DFT results

Experimentally, undoped Ta2O5 (Amm2) has a band gap of 4.0 eV (powder, diffuse reflectance). Calculations on Sc replacing Ta in tantalum(V) oxide (space group Cmmm, no. 65) (1 in 12) with hybrid DFT (HSE06) (remark: doubtful: the moment doesn't fit the electron count, so bands are partly filled on this k-mesh) yield a calculated widest band gap in the vicinity of the Fermi level of 2.511 eV, a calculated occupied-unoccupied gap of 0.000 eV, a total magnetic moment per cell of 1.25 μ_B and a maximum spin magnetic moment on a single atom of 0.552 μ_B.
With optPBE-vdW, we obtain for manganese(II) fluorosulfate (space group P-3, no. 147) a calculated widest band gap in the vicinity of the Fermi level of 2.717 eV and a calculated occupied-unoccupied gap of 2.717 eV.
Calculations on Mo6Ti(100) surface (space group Fmmm, no. 69) (6.3 Å film) with DFT (LDA) (remark: doubtful) yield a near-Fermi-level density of states (DOS, window half-width ≈ 0.2 eV) of 1.220 states/eV per atom.
With MACE-MPA-0 (machine-learned potential), we obtain for CrPd6Ru2 (space group Immm, no. 71) an enthalpy of formation of 0.10 eV/atom.
Calculations on F6PdTl2 (space group Fm-3m, no. 225) with hybrid DFT (HSE06) yield a calculated band gap E_g of 3.70 eV.
With DFT-PBEsol, we obtain for Au replacing Ag in Ag2Mg13 (space group P-1, no. 2) (1 in 6) a near-Fermi-level density of states (DOS, window half-width ≈ 0.4 eV) of 0.350 states/eV per atom.
Calculations on In5NP4(11-20) surface (space group R3m, no. 160) (6.1 Å film) with hybrid DFT (HSE06) yield a calculated smallest valence-to-conduction band gap at the same k-point of 1.537 eV.
With DFT-PBEsol, we obtain for Pb replacing In in a sheet of GaInSeTe (1 in 9) (remark: doubtful) an E_vac − E_F of 4.35 eV.
With DFT (r2SCAN), we obtain for Ge replacing Al in Al2BaO8Ti2 (space group P-3, no. 147) (1 in 4) a total magnetic moment per cell of 1 μ_B and a maximum spin magnetic moment on a single atom of 0.590 μ_B.
Calculations on Ag15Au6NiZn11 (space group Cm, no. 8) with DFT (r2SCAN) yield a near-Fermi-level density of states (DOS, window half-width ≈ 0.4 eV) of 0.281 states/eV per atom.
With hybrid DFT (HSE06), we obtain for Ag substituting for Mo in MoAl5 (space group P6322) (1 in 6) a near-Fermi-level density of states (DOS, window half-width ≈ 0.4 eV) of 0.223 states/eV per atom.
With DFT (LDA), we obtain for vanadium replacing Hf (site 1 of 3) in Hf3Se9TeTi2 (space group P3m1, no. 156) (1 in 9) a near-Fermi-level density of states (DOS, window half-width ≈ 0.4 eV) of 0.331 states/eV per atom, a spin polarization ratio near the Fermi energy of 20.46 %, a total magnetic moment per cell of 1.278 μ_B and a maximum spin magnetic moment on a single atom of 1.262 μ_B.
With PBEsol+DMFT, we obtain for Fe8MgSc3 (space group R3m, no. 160) a largest long-lived d-shell local moment in the paramagnetic state of 1.000 μ_B and a largest equal-time local magnetic moment of any d shell of 2.004 μ_B.
Calculations on Y3Ru2Zn (space group P4/mmm) with PET-OMat-S (machine-learned potential) (remark: without LO-TO splitting) yield a maximum zone-center phonon frequency (no LO-TO splitting) of 194 cm^-1.
Calculations on Cu4InSn2Bi (space group Pmm2) with DFT (r2SCAN) yield a cell volume per atom of 19.2 Å³ per atom.
With DFT-PBEsol, we obtain for the (110) surface of Rh5Pt3 (space group P4/mmm) (9.6 Å film) an E_vac − E_F of 5.44 eV.
With optPBE-vdW, we obtain for Hf3N(11-20) surface (space group P6_322, no. 182) (11.0 Å film) an E_vac − E_F of 3.57 eV.
Calculations on Cd2Se3Zn(010) surface (space group Imm2, no. 44) (6.3 Å film) with Stillinger-Weber (force field) yield a surface energy γ of 0.81 J m-2.
Calculations on BRh2Zn(110) surface (space group Cmcm, no. 63) (13.9 Å film) with HISS yield a calculated band gap E_g of 0.00 eV.
With DFT (r2SCAN), we obtain for Au replacing Pd in alpha-PdTi (1 in 16) a near-Fermi-level density of states (DOS, window half-width ≈ 0.4 eV) of 1.067 states/eV per atom.
Calculations on neutral Pt on the Al site in AlCu3Pt (space group R3m, no. 160) (35-atom cell) with DFT (r2SCAN) yield a near-Fermi-level density of states (DOS, window half-width ≈ 0.4 eV) of 0.348 states/eV per atom.
With DFT (LDA), we obtain for Ga2YZn2(100) surface (space group I4/mmm, no. 139) (12.1 Å film) (remark: doubtful: it includes the strain energy of another functional's geometry) a surface energy γ of 1.34 J m-2.
With hybrid DFT (HSE06), we obtain for Ni replacing Fe (site 2 of 2) in CoFe2Pt3 (space group P4/mmm, no. 123) (25% Ni) a near-Fermi-level density of states (DOS, window half-width ≈ 0.4 eV) of 0.415 states/eV per atom, a spin polarization ratio near the Fermi energy of -47.33 %, a total magnetic moment per cell of 17.6 μ_B and a maximum spin magnetic moment on a single atom of 3.497 μ_B.
With rVV10, we obtain for a neutral S-on-Se antisite (next to 3 Hf) in HfTaS2Se2 (space group P3m1) (24-atom cell) a near-Fermi-level density of states (DOS, window half-width ≈ 0.4 eV) of 0.372 states/eV per atom.
With TPSS, we obtain for a neutral O interstitial in BiSbSe3 (space group Pmn21) (40-atom cell) a calculated widest band gap in the vicinity of the Fermi level of 0.926 eV and a calculated occupied-unoccupied gap of 0.926 eV.
With DFT (LDA), we obtain for Zr8N2O (space group C2/m) a near-Fermi-level density of states (DOS, window half-width ≈ 0.4 eV) of 0.644 states/eV per atom.
Calculations on F6GaPd (space group P-1, no. 2) with hybrid DFT (HSE06) yield a near-Fermi-level density of states (DOS, window half-width ≈ 0.2 eV) of 0.507 states/eV per atom.
Calculations on vanadium replacing W (next to 6 Se) in MoSe3Te5W3 (space group P3m1, no. 156) (1 in 9) with r²SCAN+rVV10 yield a unit cell dimension a of 3.452 Å, a cell parameter along the c axis of 27.45 Å, a mean distance between the dopant and its 6 nearest neighbours of 2.525 Å and a volume change per atom of -0.312 %.
When CuGeLa3S7 (P63) is measured, the band gap is 2.57 eV. Calculations on CuGeLa3S7 (space group P6_3, no. 173) with DFT (LDA) yield a calculated widest band gap in the vicinity of the Fermi level of 1.634 eV and a calculated occupied-unoccupied gap of 1.634 eV.
Calculations on a neutral Al vacancy in Al2TiV (space group P4/mmm, no. 123) (36-atom cell) with rev-vdW-DF2 yield a near-Fermi-level density of states (DOS, window half-width ≈ 0.4 eV) of 0.846 states/eV per atom.
Calculations on AgLa2Sr (space group P4mm, no. 99) with DFT (r2SCAN) yield a near-Fermi-level density of states (DOS, window half-width ≈ 0.2 eV) of 1.258 states/eV per atom.
With DFT (r2SCAN), we obtain for Au replacing Pt in InLaPdPt (space group P-6m2, no. 187) (1 in 8) a unit cell dimension a of 4.655 Å, a cell parameter along the c axis of 9.461 Å, a mean distance between the dopant and its 11 nearest neighbours of 3.070 Å and a volume change per atom of 0.515 %.